According to DFT (r2SCAN), bismuth indate (BiInO3) (space group R-3) has an energy above the convex hull of 81 meV atom⁻¹, an atomisation energy per atom of 4.13 eV atom⁻¹, a mass density of 8.62 g/cm3 and a formation energy with SOC of -1.389 eV atom⁻¹.
According to hybrid DFT (HSE06), FeGeB2O6 (space group P-1) has a maximum absolute site-projected moment within Fe spheres of 3.53 Bohr magnetons.
At the r2SCAN+rVV10 level, C6H17GeN3S3 (space group P-1) shows a V_zz(Ge) of 7.78 ×10²¹ V/m², a quadrupole asymmetry parameter for germanium of 0.78, a magnitude of e²qQ/h at the Ge site of 36.9 MHz and a max. NQR freq. (Ge) of 5.83 MHz.
At the DFT (r2SCAN) level, Co2TaY (space group P4/mmm) shows a V_zz(Y) of -8.43 ×10²¹ V/m², a quadrupole asymmetry parameter for yttrium of 0.00, a V_zz(Ta) of 15.1 ×10²¹ V/m², a quadrupole asymmetry parameter for tantalum of 0.00, a magnitude of e²qQ/h at the Ta site of 1156 MHz and a max. NQR freq. (Ta) of 248 MHz.
At the DFT (r2SCAN) level, Cu2F3 (space group Imm2) shows a modulus of elasticity in shear of 13.2 GPa, a Young's modulus (Y) of 35.4 GPa, a Poisson's ratio of 0.35, a mass density of 4.95 g/cm3, a bulk modulus B of 37.3 GPa and a universal elastic anisotropy index of 2.8.
According to r2SCAN+U, magnesium manganite (MgMn2O4) (space group P1) has an average volume per atom of 11 Å3/atom. In experiments on MgMn2O4 (I41/amd), the volume is 10.88 Å³/atom (diffraction).
According to DFT (r2SCAN), Ni6La12Sb (space group Im-3) has a 5d-projected local density of states at the Fermi level per eV per lanthanum atom of 1.27, a 4f-projected local density of states at the Fermi level per eV per lanthanum atom of 0.13, a 3d-projected local density of states at the Fermi level per eV per nickel atom of 0.28, a 5s-projected local density of states at the Fermi level per eV per antimony atom of 0.046 and a 5p-projected local density of states at the Fermi level per eV per antimony atom of 0.30.
At the r2SCAN+rVV10 level, MnCs2Te2 (space group Ibam) shows a conduction-band effective mass of 1.10 m0.
According to r2SCAN+rVV10, La2OI3 (space group C2/m) has an interstitial electron count per f.u. of 0.10.
At the DFT (r2SCAN) level, Mo3Ti5 (space group Pmm2) shows a plasma energy ħω_p of 4.41 eV, a r.m.s. Fermi speed of 2.93 ×10⁵ m/s, an interconnect figure of merit ρλ of 8.00 ×10⁻¹⁶ Ω m², a lowest Drude plasma frequency of 3.39 eV, a maximum plasma energy ħω_p of 5.15 eV and a product of bulk resistivity and mean free path (ρ_0λ) along the optimal axis of 5.82 ×10⁻¹⁶ Ω m².
At the r2SCAN+rVV10 level, CsSeO2F (space group P21/m) shows a Bader volume averaged over Cs sites of 35.8 Å³, a Bader volume averaged over Se sites of 16.1 Å³, a Bader volume averaged over O sites of 18.3 Å³ and a Bader volume averaged over F sites of 17.1 Å³.
At the DFT (r2SCAN) level, In2AgY3 (space group P4/mmm) shows an ε_1 at 633 nm of -0.67 and an imaginary part of the relative permittivity at 633 nm of 24.
According to DFT (r2SCAN), Ba3Au4Zn7 (space group C2/m) has a Bader volume averaged over Ba sites of 26.1 Å³, a Bader volume averaged over Au sites of 29.5 Å³ and a Bader volume averaged over Zn sites of 18.1 Å³.
At the DFT (r2SCAN) level, Cu4Hf7S16 (space group R3m) shows a mass density of 6.00 g/cm3.
At the r2SCAN+rVV10 level, Hg3TlAs2Cl3 (space group Pbcm) shows a first-neighbor distance r(As–As) of 2.39 Å, a shortest Hg–As bond length of 2.52 Å, a shortest Hg–Cl bond length of 2.80 Å and a shortest Tl–Cl bond length of 2.99 Å.
At the DFT (r2SCAN) level, TcLaSiN (space group P4/nmm) shows an average volume per atom of 17 Å3/atom.